First-principles data

r2SCAN meta-GGA gives KLaSn2O6 [#123] an a of 4.055 Å, a lattice parameter c of 8.167 Å, a density of 6.325 g/cm3, an avg. NN distance r_NN of 2.186 Å, a shortest bond length from K to its first coordination sphere of 2.867 Å and a longest K bond length in the first coordination shell of 3.062 Å.

DFT (PBE) predicts that NaAgO [#160] has an a of 3.837 Å, a lattice parameter c of 45.12 Å, a density of 5.087 g/cm3 and an avg. NN distance r_NN of 2.355 Å.

PBE+D3(BJ) predicts that Fe2PBr [P4mm] (spins ferromagnetic) has an a of 3.484 Å, a lattice parameter c of 5.715 Å, a density of 5.327 g/cm3 and an avg. NN distance r_NN of 2.334 Å.

DFT (PBE) predicts that B4P3N [#215] has an a of 4.339 Å, a density of 3.052 g/cm3 and an avg. NN distance r_NN of 1.796 Å.

DFT (PBEsol) predicts that CsErSe4 [#125] (-1.6% uniaxial strain along [001]) (remark: not the ground state) has an a of 6.152 Å, a lattice parameter c of 8.845 Å, a density of 6.112 g/cm3, an avg. NN distance r_NN of 2.691 Å, a shortest bond length from Er to its first coordination sphere of 2.935 Å and a longest Er bond length in the first coordination shell of 2.935 Å.

Experiment gives AuSn4 (Ccce) a = 6.516 Å (298 K, Bond X-ray diffractometry, on the paper's own axes). Experiment gives AuSn4 (Aea2) a density of 8.931 g/cm³ (297.8 K, specific gravity of alloy at this composition). r2SCAN meta-GGA gives eta-AuSn4 [#68] an a of 6.590 Å, a lattice parameter b of 11.92 Å, a lattice parameter c of 6.489 Å, a density of 8.754 g/cm3 and an avg. NN distance r_NN of 2.894 Å.

DFT (PBE) gives Tl2Ga2SeTe3 [#42] (at 4.5 GPa) an a of 6.617 Å, a lattice parameter b of 11.36 Å, a lattice parameter c of 11.49 Å, a density of 7.767 g/cm3, an avg. NN distance r_NN of 2.743 Å and a ⟨d⟩ from the Tl site to its 10 NNs of 3.389 Å.

DFT (PBEsol) gives Sc3InN4 [#12] an a of 10.55 Å, a lattice parameter b of 3.203 Å, a lattice parameter c of 5.525 Å, a density of 5.517 g/cm3, an avg. NN distance r_NN of 2.217 Å and an interaxial angle β in the conventional cell of 99.75 degrees.

DFT (PBE) predicts that AgAlO2 [R3m] (at 4.5 GPa) has an a of 2.869 Å, a lattice parameter c of 18.22 Å, a density of 6.398 g/cm3 and an avg. NN distance r_NN of 1.980 Å.

DFT (PBEsol) predicts that Cu3Au3Sn2 [#187] has an a of 6.019 Å, a lattice parameter c of 4.242 Å, a density of 12.71 g/cm3, an avg. NN distance r_NN of 2.730 Å, a shortest bond length from Au to its first coordination sphere of 2.717 Å and a longest Au bond length in the first coordination shell of 3.171 Å.

DFT (PBE) predicts that FeCo2Te4 [C2/m] has an a of 12.53 Å, a lattice parameter b of 3.865 Å, a lattice parameter c of 6.663 Å, a density of 8.175 g/cm3, an avg. NN distance r_NN of 2.565 Å and an interaxial angle β in the conventional cell of 120.5 degrees.

DFT (PBEsol) gives TaNb2N3 [#187] (+2.25% biaxial strain in the (0001) plane) an a of 2.997 Å, a lattice parameter c of 8.521 Å, a density of 10.24 g/cm3, an avg. NN distance r_NN of 2.235 Å, a shortest bond length from Ta to its first coordination sphere of 2.234 Å and a longest Ta bond length in the first coordination shell of 2.234 Å.

DFT (PBE) predicts that TiMoRe2 [#225] has an a of 6.249 Å, a density of 14.05 g/cm3, an avg. NN distance r_NN of 2.706 Å, a shortest bond length from Mo to its first coordination sphere of 2.706 Å and a longest Mo bond length in the first coordination shell of 2.706 Å.

DFT (PBE) gives Fe2CoNi [#123] an a of 2.908 Å, a density of 8.260 g/cm3 and an avg. NN distance r_NN of 2.465 Å.

When MoO3 (Pnma) at ambient pressure is measured, the density is 4.696 g/cm³ (299 K). rev-vdW-DF2 gives molybdenum trioxide (MoO3) [#63] (at 1 GPa) an a of 3.763 Å, a lattice parameter b of 14.02 Å, a lattice parameter c of 3.748 Å, a density of 4.836 g/cm3, an avg. NN distance r_NN of 1.801 Å and a shortest bond length from O to its first coordination sphere of 1.679 Å.

Experimentally, BaGeO3 (hexagonal) at ambient pressure has a density of 4.73 g/cm³. r2SCAN meta-GGA gives cubic perovskite barium germanate (at 4 GPa) an a of 3.890 Å, a density of 7.275 g/cm3, an avg. NN distance r_NN of 2.106 Å, a shortest bond length from Ge to its first coordination sphere of 1.945 Å, a longest Ge bond length in the first coordination shell of 1.945 Å and a ΔV/V_0 of -2.290 %.

DFT (PBE) gives Al2TaNbN4O2 [#1] (-2.4% uniaxial strain along [100]) an a of 5.321 Å, a lattice parameter b of 5.870 Å, a lattice parameter c of 5.879 Å, a density of 4.219 g/cm3, an avg. NN distance r_NN of 1.835 Å and a shortest bond length from N to its first coordination sphere of 1.857 Å.

PBE+D3(BJ) gives BiSbSeTe2 [#8] (+1.5% biaxial strain in the (001) plane) an a of 20.43 Å, a lattice parameter b of 4.303 Å, a lattice parameter c of 7.257 Å, a density of 6.976 g/cm3, an avg. NN distance r_NN of 2.981 Å and a shortest bond length from Se to its first coordination sphere of 2.857 Å.

In the lab, MgAu (Pm-3m) shows a = 3.266 Å (CsCl type (B2)). DFT (PBEsol) predicts that B2 MgAu [#221] has an a of 3.259 Å, a density of 10.62 g/cm3 and an avg. NN distance r_NN of 2.822 Å.

DFT (PBE) gives Fe2Co3Pt3 [P-4m2] an a of 3.743 Å, a lattice parameter c of 7.487 Å, a density of 13.84 g/cm3, an avg. NN distance r_NN of 2.605 Å, a shortest bond length from Co to its first coordination sphere of 2.590 Å and a longest Co bond length in the first coordination shell of 2.700 Å.

DFT (PBEsol) predicts that RuNi3Si8 [#12] (at 4.5 GPa) has an a of 12.73 Å, a lattice parameter b of 3.791 Å, a lattice parameter c of 6.633 Å, a density of 5.282 g/cm3, an avg. NN distance r_NN of 2.322 Å and a ⟨d⟩ from the Ni site to its 8 NNs of 2.323 Å.

DFT (PBEsol) gives Ag2NiSn [#59] an a of 4.548 Å, a lattice parameter b of 5.503 Å, a lattice parameter c of 5.155 Å, a density of 10.12 g/cm3 and an avg. NN distance r_NN of 2.716 Å.

DFT (PBE) gives Co2Ni3Cu2 [#160] an a of 2.501 Å, a lattice parameter c of 43.33 Å, a density of 8.938 g/cm3, an avg. NN distance r_NN of 2.488 Å, a shortest bond length from Cu to its first coordination sphere of 2.501 Å and a longest Cu bond length in the first coordination shell of 2.576 Å.

DFT (PBE) gives lanthanum gadolinium oxide (LaGdO3) [#156] (+2% biaxial strain in the (0001) plane) an a of 3.923 Å, a lattice parameter c of 5.932 Å, a density of 7.229 g/cm3, an avg. NN distance r_NN of 2.367 Å, a shortest bond length from La to its first coordination sphere of 2.388 Å and a longest La bond length in the first coordination shell of 2.647 Å.